Simulation summary

MgZn4O5 in I-4m2
functional: HSE06 hybrid DFT
calculated direct band gap: 2.774 eV
experiment: Zn0.8Mg0.2O (alloy, Fm-3m): smallest direct gap 4.73 eV (film, abstract says band gap)

cubic perovskite cesium lead fluoride, biaxially strained by +2% in the (001) plane, cell otherwise fixed
functional: DFT-LDA
calculated direct band gap: 2.365 eV

SnO (tin monoxide) in Pmn2_1, under an applied pressure of 3 GPa
functional: HSE06 hybrid DFT
calculated direct band gap: 2.464 eV
experiment: SnO (P4/nmm) at ambient pressure: smallest direct gap 2.27 eV

ZrSiO4 (zirconium silicate) in Cmmm
functional: HSE06 hybrid DFT
calculated direct band gap: 3.092 eV